Crystal; Space group; System; experiment; Functional; Atomic volume [Å³ per atom]
Fe2Al; Fd-3m; -; -; MACE-MPA-0 (machine-learned potential); 12.6
Al4SbAsBi2; P-4m2; 2/2 SL; -; MACE-MPA-0 (machine-learned potential); 29.7
InAlGa2P4; P-42m; 1/1 SL; -; GGA-PBE; 22.1
LaYNi2C4; Pmm2; 2 + 2 superlattice; -; GGA-PBE; 13.2
Sn2Pd2ZrHf; P-4m2; 2/2 SL; -; GGA-PBEsol; 20.8
SnPbSeTe; P4/mmm; -; -; r2SCAN meta-GGA; 31.3
GaAlCu2Co2As2; P21; 2/2 SL; -; GGA-PBE; 14.1
GaAlP2O8; C2; 1/1 SL; -; MACE-MPA-0 (machine-learned potential); 15.9
InScB2N4; P3m1; 1/1 SL; -; GGA-PBEsol; 10.2
WMoSe2S2; P-6m2; 2 + 2 superlattice; -; r2SCAN+rVV10; 19.3
HfSiO4 (hafnium(IV) silicate); F-43m; -; HfSiO4 (I41/amd): volume = 10.73 Å³/atom (diffraction); GGA-PBE; 23.3
TiPd2NiSi4; Pm; -; -; MACE-MPA-0 (machine-learned potential); 14.3
GaInSb2; P3m1; 2/2 SL; -; GGA-PBEsol; 31.6
AlGaP2; P-4m2; 1 + 1 superlattice; -; WC; 20.6
Pb2Al4CaBaSi2; P3m1; 2/2 SL; -; MACE-MPA-0 (machine-learned potential); 26.0
LaTeF; P63mc; -; -; GGA-PBEsol; 27.1
GaAlSb2; P3m1; 3/3 SL; -; GGA-PBEsol; 28.9
NiFeMn; I4mm; -; -; MEAM (force field); 11.8
Bi3Th; Pm-3m; -; -; r2SCAN meta-GGA; 30.4
Zn2STe; P-4m2; -; -; Stillinger-Weber (force field); 24.2
AlInSbAs; P3m1; 1/1 SL; -; SCAN; 28.3
YAl2Si2; P-3m1; -; volume = 20.06 Å³/atom (diffraction); GGA-PBE; 20.2
LaAl2SbO6; P4/mmm; 1/1 SL; -; r2SCAN meta-GGA; 10.6
GdScO3 (gadolinium scandium oxide); P3m1; 3/3 SL; GdScO3 (Pnma): volume = 12.47 Å³/atom (diffraction); GGA-PBE; 12.8